First-principles data

Zr2GeSiO8 (I-4) was studied in PBE, where its heat of formation equals -2.80 eV atom⁻¹.

Within PBE, a two-dimensional crystal of TiVTe4 is found to have a net spin moment of 0.21 μ_B/atom.

Within r²SCAN, Ti2CuAl (Cmmm) (under uniaxial strain of +3.6% in the [100] direction) is found to have a mean density of states in a window of roughly ±0.2 eV centred on E_F of 1.024 states/eV per atom, a mean Fermi velocity ⟨v_F⟩ of 2.924 10⁵ m/s, a ΔE vs. the undeformed cell of 5.872 meV atom⁻¹ and a uniaxial tensile stress (negative in compression) of 3.239 GPa.

Within PW91, a two-dimensional crystal of GeBi2Te4 (uniaxial strain of +0.8% in the sheet plane, transverse to the shortest primitive vector) is found to have a calculated direct band gap of 1.170 eV.

Within PBE+U, Ba2ScFeO5 (Imma) is found to have a net spin moment of 0.00 μ_B/atom.

Within PET-OMat-S (machine-learned potential), TaNbP2 (Imm2) is found to have a lowest zone-centre optic mode frequency (negative when imaginary) of 155.5 cm⁻¹.

A two-dimensional crystal of GeS was studied in PBEsol, where its average nearest-neighbor distance ⟨d_NN⟩ equals 2.380 Å, its thickness between the outermost atoms equals 2.401 Å, its lattice parameter a equals 3.753 Å, its lattice parameter b equals 3.975 Å and its ⟨d⟩ from the S site to its 3 NNs equals 2.473 Å.

Within LDA, C (Fd-3m) (-3% uniaxial strain along [001]) is found to have a lowest zone-centre optic mode frequency (negative when imaginary) of 1346 cm⁻¹.

AlNbO4 (Imm2) ((001) biaxial strain, ε = +1%) was studied in PBEsol, where its calculated band gap equals 3.66 eV.

Within PBEsol, Ni2InBi (Immm) (remark: doubtful) is found to have a volume of 17.0 Å³/atom.

WHfS4 (P-3m1) was studied in PBE+D3(BJ), where its volume equals 19.3 Å³/atom.

LuAlO3 (R3c) was studied in MACE-MPA-0 (machine-learned potential), where its volume equals 10.2 Å³/atom.

Within PBE, Ti2Rh3Co3 (P-4m2) is found to have a volume of 12.9 Å³/atom.

Within GFN1-xTB (tight binding), SiGe (P1) (remark: without LO-TO splitting) is found to have a highest optical phonon frequency at Γ of 369 cm⁻¹. As measured, Si0.5Ge0.5 (diamond-type random alloy, Fd-3m) has a highest zone-centre phonon of 490 cm⁻¹ (film, 300 K, Raman scattering).

Within HSE06@PBE, a two-dimensional crystal of GaS (uniaxial strain of -0.75% in the sheet plane, transverse to the shortest primitive vector) is found to have a conduction band minimum below the vacuum level of 3.49 eV.

Within PBE, a two-dimensional crystal of NbMo2ReS8 (ε_biax = +2% in plane) is found to have a conduction band minimum below the vacuum level of 4.76 eV.